vdW-DF-cx run on orthorhombic ferric oxychloride (Pmmn, No. 59) finished: B0 = 32 GPa; vs experimental value: bulk modulus = 45 GPa (FeOCl type, 6 K, XRD equation of state)
r²SCAN+rVV10 run on cubic strontium metagermanate (Pm-3m, No. 221) finished: elastic stiffness coefficient c33 = 343 GPa, elastic stiffness coefficient c44 = 166 GPa, elastic stiffness coefficient c66 = 166 GPa
vdW-DF3-opt2 run on rhombohedral dipotassium magnesium dicarbonate (R-3m, No. 166) finished: isotropic modulus of rigidity = 26.4 GPa, effective isotropic Young modulus Y = 69.8 GPa, effective isotropic Poisson ratio = 0.320, elastic stiffness coefficient c11 = 178 GPa, elastic stiffness coefficient c12 = 55.7 GPa, elastic stiffness coefficient c13 = 31.9 GPa
vdW-DF2 run on Ni2Mo3O8 (P63mc) finished: heat of formation = -1.84 eV atom⁻¹